{"compound": "BeCd2ZnTe4", "space_group": "R3m", "method": "PET-OMAD-S (machine-learned potential)", "average volume per atom [Å^3/atom]": 30}
{"compound": "wurtzite MgSe", "space_group": "P63mc", "system": "-1.5% biaxial strain in the (10-10) plane", "method": "BLYP", "average volume per atom [Å^3/atom]": 28}
{"compound": "Ba2HfFeO6", "space_group": "Fm-3m", "method": "SCAN", "average volume per atom [Å^3/atom]": 13}
{"compound": "K2NaTa3O9", "space_group": "P-3m1", "method": "r2SCAN+D3(BJ)-ATM", "average volume per atom [Å^3/atom]": 13}
{"compound": "Ba2LaRuO6", "space_group": "P-1", "method": "r²SCAN", "remark": "not the ground state", "average volume per atom [Å^3/atom]": 16, "lab value": "volume = 15.59 Å³/atom (diffraction)"}
{"compound": "LaYSnSe", "space_group": "R3m", "method": "DFT-LDA", "average volume per atom [Å^3/atom]": 28}
{"compound": "MgSnN2", "space_group": "I-42d", "method": "GGA-PBEsol", "average volume per atom [Å^3/atom]": 14}
{"compound": "Rb2TeO2F4", "space_group": "I4/m", "system": "-0.8% uniaxial strain parallel to [001]", "method": "MS-PBEl", "average volume per atom [Å^3/atom]": 21}
{"compound": "SrMgAg2In2", "space_group": "P-3m1", "method": "GGA-PBEsol", "average volume per atom [Å^3/atom]": 24}
{"compound": "AgCu2GaS4", "space_group": "I-42m", "method": "r²SCAN", "average volume per atom [Å^3/atom]": 19}
{"compound": "Ga5AlSb4As2", "space_group": "P3m1", "method": "MACE-MPA-0 (machine-learned potential)", "average volume per atom [Å^3/atom]": 28}
{"compound": "SrPtSi3", "space_group": "I4mm", "method": "HSE", "average volume per atom [Å^3/atom]": 18}
{"compound": "W2GaC", "space_group": "R3m", "system": "(0001) biaxial strain, ε = -1.2%", "method": "PET-OMAD-S (machine-learned potential)", "average volume per atom [Å^3/atom]": 13}
{"compound": "TiWAl", "space_group": "I4mm", "method": "optB88-vdW", "average volume per atom [Å^3/atom]": 16}
{"compound": "Ti2VPd", "space_group": "P42/mmc", "method": "r²SCAN", "average volume per atom [Å^3/atom]": 15}
{"compound": "TaPt6Sn", "space_group": "P4/mmm", "method": "BEEF-vdW", "average volume per atom [Å^3/atom]": 17}
{"compound": "Sr2PdAl", "space_group": "R3m", "method": "GGA-PBEsol", "average volume per atom [Å^3/atom]": 33}
{"compound": "SrCuSi", "space_group": "P4/nmm", "method": "r²SCAN", "average volume per atom [Å^3/atom]": 22}
{"compound": "orthorhombic silicon disulfide", "method": "DFT-LDA", "average volume per atom [Å^3/atom]": 23, "lab value": "volume = 24.65 Å³/atom (diffraction)"}
{"compound": "CuZnAlSe3", "space_group": "Cm", "method": "HSE", "average volume per atom [Å^3/atom]": 22}
{"compound": "CdB2O4 (cadmium metaborate)", "space_group": "Cccm", "system": "-1.6% uniaxial strain parallel to [100]", "method": "r²SCAN", "average volume per atom [Å^3/atom]": 9}
{"compound": "Sn3Si7", "space_group": "I-4m2", "system": "-1% biaxial strain in the (001) plane", "method": "r²SCAN", "average volume per atom [Å^3/atom]": 24}
{"compound": "Cu6S2Se", "space_group": "I4/mmm", "method": "PBEsol+U", "average volume per atom [Å^3/atom]": 15}
{"compound": "FrAu3Se2", "space_group": "C2/m", "method": "GGA-PBEsol", "average volume per atom [Å^3/atom]": 30}